DFT results

Sr2Mg2SiGa (P21/m) / HSE06 hybrid DFT / computed VBM–CBM gap 0.00 eV
orthorhombic BaBiCuTe<sub>2</sub>Se (Cmc2<sub>1</sub>, no. 36) / r2SCAN meta-GGA / ΔE<sub>f</sub> -0.88 eV/atom
rhombohedral MgCdC<sub>2</sub>N<sub>4</sub> (R-3m, no. 166) / WC / ΔE<sub>f</sub> -0.34 eV/atom
monoclinic C<sub>20</sub>H<sub>14</sub>S<sub>2</sub> (P2<sub>1</sub>/c, no. 14), at 1 GPa / PET-OMat-S+D3(BJ) (machine-learned potential) / volume per atom 9.3 Å³ per atom [observed: C20H14S2 (P21/c) at ambient pressure: volume = 10.11 Å³/atom (93 K, diffraction)]
tetragonal carbon disulphide (P4<sub>2</sub>/mnm, no. 136), at 2 GPa / rVV10 / lowest Γ-point phonon frequency excluding acoustic modes (imaginary reported as negative) 79.74 cm⁻¹
triclinic W<sub>2</sub>CoRh (P1, no. 1), P1 order with 50% unlike pairs / r2SCAN meta-GGA / crystallographic density D<sub>x</sub> 15.95 g/cm3 / mean distance to the closest neighbouring atom 2.605 Å / a 5.123 Å / unit cell dimension b 5.446 Å / unit-cell edge length c 6.916 Å
BaSb5O8 (P4/m) / DFT-LDA / electronic density of states near the Fermi level (within about 0.4 eV) 0.174 states/eV per atom
monoclinic Cs<sub>2</sub>HgSe<sub>2</sub> (C2/m, no. 12), -1.2% biaxial strain in the (001) plane / DFT (PBEsol) / CBM effective mass 0.37 m_e
U2Ta (I4/mmm) / DFT (PBEsol) (remark: without LO-TO splitting) / highest-frequency Γ mode without LO–TO splitting 140 cm⁻¹
tetragonal MnPd<sub>5</sub>Si (P4/mmm, no. 123) / PBEsol+DMFT / maximum dynamically screened moment of a d shell in the paramagnetic state 4.120 μB / largest instantaneous d-shell magnetic moment 4.200 μB
cubic ScAgCuAl (F-43m, no. 216) / DFT-LDA / electronic density of states near the Fermi level (within about 0.2 eV) 0.389 states/eV per atom / average electron speed at the Fermi level 5.776 10⁵ m/s
triclinic CaMgMo<sub>2</sub>N<sub>6</sub> (P1, no. 1) / HSE06@PBE / computed smallest valence-to-conduction band gap at the same k-point 1.122 eV
InGa4P4Sb (Cm) / SevenNet-l3i5 (machine-learned potential) / ΔE<sub>f</sub> -0.31 eV/atom
β-O (R-3m), +2% biaxial strain in the (0001) plane / r2SCAN meta-GGA / computed VBM–CBM gap 2.54 eV
tetragonal Rb<sub>4</sub>SnPb<sub>3</sub>Br<sub>12</sub> (I4/m, no. 87) / TM (remark: doubtful: it includes the strain energy of another functional's geometry) / ΔE<sub>f</sub> -1.41 eV/atom
monoclinic AuSb (P2<sub>1</sub>/m, no. 11) / RPA@r2SCAN (remark: doubtful: it includes the strain energy of another functional's geometry) / ΔE<sub>f</sub> 0.03 eV/atom
tetragonal Ti<sub>3</sub>Ni<sub>4</sub> (I4/mmm, no. 139) / BEEF-vdW / volume per atom 13.3 Å³ per atom [observed: Ti3Ni4 (R-3): volume = 13.23 Å³/atom (diffraction)]
monoclinic Lu<sub>3</sub>S<sub>4</sub> (C2/m, no. 12) / r2SCAN meta-GGA / mean distance d<sub>avg</sub> of the 6 nearest atoms from the Lu site 2.682 Å
rhombohedral Ti<sub>3</sub>Ge<sub>2</sub>SiN<sub>8</sub> (R3m, no. 160) / r2SCAN meta-GGA / crystallographic density D<sub>x</sub> 5.026 g/cm3 / mean distance to the closest neighbouring atom 1.884 Å / a 5.843 Å / unit-cell edge length c 14.38 Å / mean distance d<sub>avg</sub> of the 6 nearest atoms from the Ti site 2.050 Å
rhombohedral V<sub>5</sub>W<sub>2</sub> (R-3m, no. 166), on the lattice of Ta5W2 / HSE12s+SOC / electronic density of states near the Fermi level (within about 0.2 eV) 0.921 states/eV per atom
SiGe (P-6m2), +1.5% biaxial strain in the (10-10) plane, other dimensions held / HSE06 hybrid DFT / mean distance to the closest neighbouring atom 2.407 Å / shortest bond length from Ge to its first coordination sphere 2.411 Å / maximum first-shell bond length around germanium 2.508 Å
tetragonal SmSeF (P4/nmm, no. 129) / vdW-DF2 / computed VBM–CBM gap 0.00 eV
rhombohedral AgInSeTe (R3m, no. 160) / MACE-MPA-0 (machine-learned potential) (remark: without LO-TO splitting) / highest-frequency Γ mode without LO–TO splitting 169 cm⁻¹
orthorhombic Mn<sub>2</sub>CoSi<sub>3</sub> (Cmmm, no. 65) / AM05 (remark: not the ground state; doubtful: it includes the strain energy of another functional's geometry) / ΔE<sub>f</sub> -0.35 eV/atom
tetragonal KAu<sub>2</sub>P (I-42d, no. 122), +1.5% biaxial strain in the (001) plane, other dimensions held / vdW-DF-C09 (remark: doubtful) / CBM effective mass 0.15 m_e
rhombohedral Y<sub>4</sub>PdAu<sub>2</sub>Zn (R-3m, no. 166), -1% uniaxial strain along [11-20] / HISS / electronic density of states near the Fermi level (within about 0.2 eV) 0.419 states/eV per atom
In5P2Sb3 (Imm2) / r2SCAN meta-GGA / ΔE<sub>f</sub> -0.26 eV/atom
monoclinic In<sub>4</sub>Pd<sub>6</sub>SnPb (C2/m, no. 12) / HISS / electronic density of states near the Fermi level (within about 0.4 eV) 0.221 states/eV per atom
rhombohedral BaSrScSbO<sub>6</sub> (R3, no. 146) / HSE06 hybrid DFT / ΔE<sub>f</sub> -2.81 eV/atom
Cd2SiGeO6 (R-3), R-3 order with 100% unlike pairs / HSE06 hybrid DFT / ΔE relative to the R3 configuration 0.579 meV atom⁻¹
monoclinic Ca<sub>2</sub>V<sub>3</sub>O<sub>8</sub> (C2/m, no. 12), +1.5% biaxial strain in the (001) plane / HSE06 hybrid DFT / maximum first-shell bond length around calcium 2.460 Å / relative change in the (001) interplanar spacing -1.325 %
tetragonal Cs<sub>2</sub>SnF<sub>2</sub>I<sub>4</sub> (I4/mmm, no. 139) / DFT (PBEsol) / CBM effective mass 0.56 m_e